DFT results

Calculations on Ni6SiGe (space group P4/mmm) (+2% uniaxial strain along [100], other dimensions held) with PET-OMat-S (machine-learned potential) yield a total energy per atom referenced to zero strain of 3.987 meV/atom and a uniaxial stress (tension positive) of 5.633 GPa. Calculations on Mn2O3 (space group R-3) (-1% biaxial strain in the (0001) plane) with PBEsol yield a magnetization M of 1.53 μ_B/atom. Calculations on SnHgAg2S2Te2 (space group Fmm2) with PBEsol yield a ΔEf of -0.14 eV per atom. Calculations on Pt2MoW (space group P4/mmm) with rMS-RPBEl yield an average volume per atom of 15.1 Å³ per atom. Calculations on wurtzite MgTe (space group P63mc) (-4.5% uniaxial strain along [11-20]) with HSE06 yield a theoretical min. direct gap of 3.127 eV, a hole effective mass (harmonic mean over directions) of 0.494 mₑ, a total energy per atom referenced to zero strain of 8.581 meV/atom and a uniaxial stress (tension positive) of -1.832 GPa. Measurements on unstrained MgTe (β, wurtzite, P63mc) find a band gap of 3.49 eV (direct). Calculations on alpha-HgS (-0.75% biaxial strain in the (11-20) plane) with r²SCANh yield a theoretical min. direct gap of 2.527 eV. Measurements on unstrained HgS (red, P3121) find a band gap of 2.07 eV. With MACE-MPA-0 (machine-learned potential), we obtain for MgSc2CSn (space group P4/mmm) a Hill shear modulus of 68.61 GPa, a Hill-averaged Young's modulus of 163.7 GPa, a C11 of 182.3 GPa, a C12 of 47.68 GPa, a C13 of 44.92 GPa and a C33 of 161.9 GPa. Calculations on HgK2Rb3Sb2 (space group R-3m) with LDA yield a DOS within ~0.2 eV of EF of 0.490 states/eV per atom. With r2SCAN, we obtain for PtRhMo2 (space group Cmmm) (+2.25% shear strain between [100] and [010]) a DOS within ~0.2 eV of EF of 0.677 states/eV per atom, a Fermi-surface average of vF of 4.921 10⁵ m/s, a total energy per atom referenced to zero strain of 4.517 meV/atom and a σ_shear of 4.345 GPa. Calculations on Ir7Mo (space group P-6m2) with PBEsol yield a bulk elastic modulus of 377 GPa. With PBEsol, we obtain for Li2MoSe4 (space group Fd-3m) an average volume per atom of 22.5 Å³ per atom. With LDA, we obtain for monoclinic Ag2CO3 (-1% uniaxial strain along [001]) a theoretical band gap of 0.55 eV. In the lab, Ag2CO3 (P21/m) shows an optical gap of 2.36 eV (from a Tauc plot for an indirect gap, at an unstated temperature, by diffuse reflectance, on a powder). Calculations on Cd2Zn2SeTe3 (space group P-4m2) with GW (G₀W₀@HSE06) yield a photon energy at which the absorption coefficient reaches 10 μm⁻¹ of 3.063 eV, a spectral reflectance at 589 nm of 23.80 %, a refractive index at a wavelength of 589 nm of 2.904, a 589 nm extinction coefficient of 0.043, a refractive index at a wavelength of 193 nm of 1.987 and a 193 nm extinction coefficient of 2.213. With PBEsol, we obtain for SnGe5SeTe5 (space group Cm) (+1.5% uniaxial strain along [001]) an effective mass of electrons of 0.22 mₑ. Calculations on Ga2ZnEu (space group Cmcm) with mBEEF yield a magnetization M of 1.80 μ_B/atom. With SevenNet-0 (machine-learned potential), we obtain for Sn6AuPd (space group R-3) a C44 of 9.99 GPa, an isotropic Poisson ratio (VRH) of 0.427, a vL (polycrystal) of 2.857 km s⁻¹, a transverse acoustic velocity vT in polycrystalline form of 1.019 km s⁻¹ and an elastic Debye temperature θD of 116.9 K.